{"formula": "NbSe2IBr", "sg": "P-1", "xc": "HSE06+D3(BJ)", "calculated E_gap [eV]": 1.69}
{"formula": "In4As3Bi", "sg": "P-43m", "xc": "r²SCAN", "calculated E_gap [eV]": 0.00}
{"formula": "Nb1 O6 Pb2 Sc1", "sg": "No. 38", "xc": "HSE", "calculated E_gap [eV]": 3.85, "observed": "Nb1 O6 Pb2 Sc1 (alloy, Pm-3m): band gap 3.2 eV (optical absorption edge)"}
{"formula": "As1 Ru1 Sb1", "sg": "No. 14", "xc": "GGA-PBEsol", "calculated E_gap [eV]": 0.00}
{"formula": "H2 N1 Na1", "sg": "No. 59", "xc": "PBEsol+D3(BJ)", "calculated E_gap [eV]": 1.94}
{"formula": "Be1 Te4 Zn3", "sg": "No. 160", "xc": "PBE0-1/3", "calculated E_gap [eV]": 3.77}
{"formula": "In1 Pd2 Sn1", "sg": "No. 123", "case": "constrained to the Pd2InAl lattice", "xc": "HSE", "calculated E_gap [eV]": 0.00}
{"formula": "Ba2MgCaSe4", "sg": "P2/m", "xc": "mTASK", "calculated E_gap [eV]": 3.61}
{"formula": "Sn2Pb2S2TeSe", "sg": "Pm", "xc": "r2SCAN+rVV10", "calculated E_gap [eV]": 0.82}
{"formula": "ordered In0.5Ga0.5S", "sg": "No. 160", "xc": "HSE06+D3(BJ)", "calculated E_gap [eV]": 1.94}
{"formula": "NaPbSeCl", "sg": "R3m", "xc": "DD-r2SCANH", "calculated E_gap [eV]": 3.13}
{"formula": "Be1 Cd1 Hg2 Te4", "sg": "No. 82", "xc": "CAM-B3LYP", "calculated E_gap [eV]": 3.46}
{"formula": "Au1 Ga1 Sn1", "sg": "No. 216", "xc": "SCAN", "calculated E_gap [eV]": 0.00}
{"formula": "HfTaNb", "sg": "I4mm", "xc": "r2SCAN-L", "calculated E_gap [eV]": 0.00}
{"formula": "B1 Pt2", "sg": "No. 194", "xc": "HISS+SOC", "calculated E_gap [eV]": 0.00}
{"formula": "Mg2 O1 S1", "sg": "No. 59", "xc": "HISS", "calculated E_gap [eV]": 4.98}
{"formula": "Co5 Mg1", "sg": "No. 189", "xc": "HSE", "calculated E_gap [eV]": 0.00}
{"formula": "ordered In0.25Al0.75P0.5Sb0.5", "sg": "No. 160", "case": "biaxial ε∥ = +0.5%, (0001) plane", "xc": "mTASK", "calculated E_gap [eV]": 1.60}
{"formula": "Ag1 Cu1 Mg1 Zr1", "sg": "No. 216", "xc": "HSE", "calculated E_gap [eV]": 0.00}
{"formula": "tin monoselenide", "sg": "No. 36", "xc": "N12-SX", "calculated E_gap [eV]": 0.99, "observed": "SnSe (Pnma): band gap 0.92 eV (single crystal, grown by chemical vapour transport)"}
{"formula": "Hg3 S2 Se1", "sg": "No. 44", "xc": "HISS", "calculated E_gap [eV]": 0.55}
{"formula": "NaTlCdSe2", "sg": "C2/m", "case": "on the lattice of NaTlCdTe2", "xc": "optB88-vdW", "calculated E_gap [eV]": 1.04}
{"formula": "ordered Mg0.25Hg0.75Te", "sg": "No. 215", "xc": "HSE", "calculated E_gap [eV]": 0.70}
{"formula": "Ga4PAs2Sb", "sg": "I-4", "case": "-2% uniaxial strain along [110]", "xc": "r²SCAN", "calculated E_gap [eV]": 0.78}